Simulation summary

Eu3In2P4 (Pnnm) | r2SCAN0 | lattice constant a 6.845 Å | lattice constant b 16.107 Å | lattice constant c 4.266 Å; vs expt.: a = 6.699, b = 16.097, c = 4.271 Å (90 K, diffraction, on the paper's own axes)
lutetium monosilicide (LuSi) (Cmcm, No. 63) | SCAN | lattice constant a 4.121 Å | lattice constant b 10.187 Å | lattice constant c 3.725 Å; vs expt.: a = 4.15, c = 3.75 Å (on the paper's own axes)
EuO (Fm-3m) | r²SCAN | lattice constant a 5.047 Å; vs expt.: a = 5.142 Å (fcc monoxide)
cubic boron monoarsenide | AM05 | lattice constant a 4.765 Å; vs expt.: a = 4.78 Å (powder X-ray diffraction)
chalcopyrite AgGaSe2 (I-42d) | GGA-PBEsol | lattice constant a 5.922 Å | lattice constant c 11.101 Å; vs expt.: a = 5.973, c = 10.85 Å (chalcopyrite)
L12 Cu₃Au (Pm3̄m, No. 221) | r2SCAN0 | lattice constant a 3.743 Å; vs expt.: a = 3.74 Å (ordered cubic)
YbIn₃ (Pm3̄m, No. 221) | revPBE+D3 | lattice constant a 4.563 Å; vs expt.: a = 4.616 Å (diffraction)
KSb (P2₁/c, No. 14) | vdW-DF3-opt2 | lattice constant a 7.143 Å | lattice constant b 6.941 Å | lattice constant c 13.327 Å | cell angle β 115.19 degrees; vs expt.: a = 7.156, b = 6.917, c = 13.355 Å (diffraction, on the paper's own axes)
Heusler LiPd₂Ge (Fm3̄m, No. 225) | LDA | lattice constant a 5.926 Å; vs expt.: a = 6.008 Å (Heusler L21, 300 K, powder XRD)
α-TeO2 (P41212) | vdW-DF-cx | lattice constant a 4.813 Å | lattice constant c 7.482 Å; vs expt.: a = 4.81, c = 7.613 Å (paratellurite, tetragonal)
bismuthyl iodate (BiO(IO₃)) (Pca2₁, No. 29) | HSE06+D3 | lattice constant a 5.582 Å | lattice constant b 10.987 Å | lattice constant c 5.665 Å; vs expt.: a = 5.658, b = 11.039, c = 5.748 Å (296 K, diffraction, on the paper's own axes)
monoclinic Cu₆Sn₅ | RPBE | lattice constant a 11.247 Å | lattice constant b 7.474 Å | lattice constant c 10.062 Å | cell angle β 98.73 degrees; vs expt.: a = 11.022, b = 7.282, c = 9.827 Å (on the paper's own axes)
cerium dialuminide (CeAl₂) (Fd3̄m, No. 227) | r²SCAN | lattice constant a 7.959 Å; vs expt.: a = 8.05 Å (diffraction)
thallium monochloride (TlCl) (Pm3̄m, No. 221) | GGA-PBEsol | lattice constant a 3.770 Å; vs expt.: a = 3.842 Å
tetragonal tricadmium diphosphide | r2SCAN+rVV10 | lattice constant a 8.747 Å | lattice constant c 12.270 Å; vs expt.: a = 8.77 Å (tP40)
Hf₃Si₂ (P4/mbm, No. 127) | GGA-PBE | lattice constant a 7.030 Å | lattice constant c 3.670 Å; vs expt.: a = 7, c = 3.671 Å (U3Si2 type)
NaGe₃P₃ (Pmc2₁, No. 26) | HSE06+D3 | lattice constant a 3.582 Å | lattice constant b 8.120 Å | lattice constant c 10.164 Å; vs expt.: a = 3.628, b = 8.407, c = 10.332 Å (93 K, diffraction, on the paper's own axes)
MgIn2S4 (Imma) | RPBE | lattice constant a 7.797 Å | lattice constant b 7.733 Å | lattice constant c 10.929 Å
C40 niobium disilicide | RPBE | lattice constant a 4.835 Å | lattice constant c 6.642 Å; vs expt.: a = 4.803, c = 6.604 Å (CrSi2 type)
europium hexaboride (EuB₆) (Pm3̄m, No. 221) | GGA-PBEsol | lattice constant a 4.125 Å; vs expt.: a = 4.178 Å (CaB6 type, varies with boron content)
α-niobium hemicarbide (Pnma, No. 62) | r²SCAN | lattice constant a 10.967 Å | lattice constant b 3.092 Å | lattice constant c 4.974 Å
ytterbium hexaboride (YbB₆) (Pm3̄m, No. 221) | revPBE | lattice constant a 4.149 Å; vs expt.: a = 4.144 Å (CaB6 type)
Ba₃Ho₂P₄S₁₆ (Pbcn, No. 60) | RPBE | lattice constant a 19.957 Å | lattice constant b 10.649 Å | lattice constant c 13.027 Å; vs expt.: a = 19.088, b = 10.248, c = 12.565 Å (293 K, diffraction, on the paper's own axes)
A15 V3Si (Pm-3n) | r2SCAN+D4 | lattice constant a 4.666 Å; vs expt.: a = 4.728 Å (A15)